| Formula | Symmetry | Theory | Result | measured |
|---|---|---|---|---|
| BaF$_7$Ta | P2$_1$/c | r²SCAN | calculated VBM–CBM gap 5.35 eV | - |
| K$_2$MnTe$_6$U$_2$ | C2/m | r2SCAN+rVV10 | average partial charge on potassium by Bader partitioning 0.80 e; average partial charge on manganese by Bader partitioning 1.06 e; average partial charge on uranium by Bader partitioning 1.76 e; average partial charge on tellurium by Bader partitioning -1.03 e | - |
| Ag$_3$Ba$_2$GaIn$_4$ | P$\bar{4}$m2 | r²SCAN | spectral width of the hyperbolic regime 0.00 eV; interband ε$_2$ averaged over 800–2500 nm 34 | - |
| S$_3$Th$_2$ | Pnma | r²SCAN | B/G ratio 2.06; longitudinal sound velocity 4.53 km/s; transverse sound velocity 2.46 km/s; Debye velocity 2.74 km/s; θ$_{Debye}$ 285 K; κ$_{ph}$,min 0.64 W/m-K | - |
| F$_8$HgNa$_2$Tl | P$\bar{1}$ | r²SCAN | absolute local spin moment on Hg including SOC 0.32 μ_B | - |
| B$_2$CsH$_8$Rb | R$\bar{3}$m | r²SCAN | formation energy per atom -0.46 eV/atom | - |
| KCmSe2 | R-3m | HSE | calculated VBM–CBM gap 2.77 eV | - |
| AsO$_5$PuTl | C2/c | r²SCAN | net magnetic moment μ 0.50 μ_B/atom | - |
| Pd2ZnAl | P4/mmm | r²SCAN | Pd 4d PDOS per atom integrated over occupied states 9.5; Pd 4d-band center vs. E$_F$ (occupied states) -3.77 eV; Zn 3d PDOS per atom integrated over occupied states 10; Zn 3d-band center vs. E$_F$ (occupied states) -7.61 eV; Al 3p PDOS per atom integrated over occupied states 2.3; Al 3p-band center vs. E$_F$ (occupied states) -4.23 eV | - |
| Cl$_4$F$_2$K$_2$Zr | C2/m | r2SCAN+rVV10 | linear pressure coefficient of E$_g$ -67.0 meV/GPa; calculated slope of E$_g$ versus the natural logarithm of volume 1.07 eV; calculated logarithmic volume derivative of the minimum direct bandgap 1.07 eV; bulk modulus −V(∂P/∂V) 15.9 GPa | - |
| CuGeSe$_3$Y | Cmcm | r2SCAN shifted to the HSE06 gap | zero-frequency electronic refractive index 3.20; optical permittivity ε$_{opt}$ 10.3; n at 589 nm 3.81; birefringence Δn at long wavelengths 0.350; refractive-index anisotropy at 589 nm 0.807; direct optical absorption onset E$_{onset}$ at 1 μm⁻¹ 1.57 eV | - |
| CaMg6Si2 | P4/mmm | r²SCAN | lightness (L*) 86; colour parameter a* -2; color parameter b* 0.00; metric chroma C*$_{ab}$ 2 | - |
| IrLaSn$_2$ | Immm | r²SCAN | calculated band gap with SOC 0.00 eV | - |
| La2Ir | P-3m1 | r2SCAN+rVV10 | lightness (L*) 69; colour parameter a* 11; color parameter b* 7; metric chroma C*$_{ab}$ 14 | - |
| La2Ni4CuB4 | C2/m | r²SCAN | shear elastic modulus 66.8 GPa; elastic modulus (E) 173 GPa; Poisson ratio (ν) 0.29; ρ$_{calc}$ 7.28 g cm⁻³; bulk modulus −V(∂P/∂V) 138 GPa; A^U 0.68 | - |
| Cu$_5$GaLa$_6$ | Cmmm | r²SCAN | La–Cu nearest-neighbor distance 3.08 Å; La–Ga nearest-neighbor distance 3.22 Å | - |
| W2Fe3Pt4 | C2/m | r²SCAN | W 5d PDOS per atom integrated over occupied states 5.0; W 5d-band center vs. E$_F$ (occupied states) -3.35 eV; Fe 3d PDOS per atom integrated over occupied states 6.6; Fe 3d-band center vs. E$_F$ (occupied states) -3.12 eV; Pt 5d PDOS per atom integrated over occupied states 8.9; Pt 5d-band center vs. E$_F$ (occupied states) -4.44 eV | - |
| In$_2$NOSc$_6$ | Fm$\bar{3}$m | r²SCAN | volume 17.6 Å^3/atom | - |
| CaCrCs$_2$I$_6$ | C2/m | r2SCAN+U+rVV10 shifted to the HSE06 gap | zero-frequency electronic refractive index 1.89; optical permittivity ε$_{opt}$ 3.59; n at 589 nm 1.97; birefringence Δn at long wavelengths 0.044; refractive-index anisotropy at 589 nm 0.081; direct optical absorption onset E$_{onset}$ at 1 μm⁻¹ 2.45 eV | - |
| Al$_2$Ba | Fd$\bar{3}$m | r²SCAN | shear elastic modulus 33.5 GPa; elastic modulus (E) 80.3 GPa; Poisson ratio (ν) 0.20; ρ$_{calc}$ 4.13 g cm⁻³; bulk modulus −V(∂P/∂V) 44.5 GPa; A^U 0.00 | - |
| Au$_8$BaPd$_4$ | I4/mmm | r²SCAN | bulk elastic modulus 122 GPa | - |
| Zr7Ag | Fm-3m | r²SCAN | ε$_2$ at 0.5 eV excluding the intraband (Drude) term 114; ε$_2$ at 0.75 eV excluding the intraband (Drude) term 67; ε$_2$ at 1 eV excluding the intraband (Drude) term 46; ε$_2$ at 1.25 eV excluding the intraband (Drude) term 40; ε$_2$ at 1.5 eV excluding the intraband (Drude) term 30; ε$_2$ at 2 eV excluding the intraband (Drude) term 14 | - |
| As$_2$O$_8$RbSb | P$\bar{3}$ | r²SCAN | Sb quadrupolar coupling constant C$_Q$ (absolute value) 18.4 MHz; highest-frequency Sb NQR line 5.52 MHz; EFG tensor eigenvalue V$_{zz}$ for As -13.2 ×10²¹ V/m²; quadrupole asymmetry parameter for arsenic 0.00; As quadrupolar coupling constant C$_Q$ (absolute value) 99.5 MHz; highest-frequency As NQR line 49.8 MHz | - |
| Ga$_4$La$_3$Si$_2$ | C2/m | r²SCAN | ⟨V$_{Bader}$⟩(La) 23.8 Å³; ⟨V$_{Bader}$⟩(Ga) 21.7 Å³; ⟨V$_{Bader}$⟩(Si) 24.0 Å³ | - |
| AgHf$_4$Rh | P4/mmm | r²SCAN | ⟨V$_{Bader}$⟩(Hf) 18.0 Å³; ⟨V$_{Bader}$⟩(Rh) 22.1 Å³; ⟨V$_{Bader}$⟩(Ag) 23.2 Å³ | - |
| Bi$_3$MoO$_7$ | C2 | r2SCAN+U | relative change in magnetic moment per unit volumetric strain, (dM/M)/(dV/V) 0.03; bulk modulus −V(∂P/∂V) 95.8 GPa | - |
| KFe(SeO4)2 | R-3 | r2SCAN+U | E_above_hull 6 meV/atom; ρ$_{calc}$ 3.61 g cm⁻³ | - |
| GdRu2Si2 | I4/mmm | r²SCAN | site-projected magnetic moment of Gd 7.10 μ_B | ordered moment = 6.98 μB (tetragonal ThCr2Si2-type, for Gd, 5 K, neutron powder diffraction) |
| Rb4PdO4 | C2/m | r²SCAN | average partial charge on rubidium by Bader partitioning 0.82 e; average partial charge on palladium by Bader partitioning 1.09 e; average partial charge on oxygen by Bader partitioning -1.10 e | - |
| Au$_8$Ba$_3$ | Immm | r²SCAN | volume 26.8 Å^3/atom | - |
| Au$_2$La$_3$Mg$_3$Pt | P$\bar{6}$2m | r²SCAN | ⟨V$_{Bader}$⟩(La) 24.4 Å³; ⟨V$_{Bader}$⟩(Mg) 9.0 Å³; ⟨V$_{Bader}$⟩(Pt) 46.0 Å³; ⟨V$_{Bader}$⟩(Au) 38.6 Å³ | - |
| IrNiScSi$_3$ | I4/mmm | r²SCAN | lightness (L*) 74; colour parameter a* -2; color parameter b* 0.00; metric chroma C*$_{ab}$ 2 | - |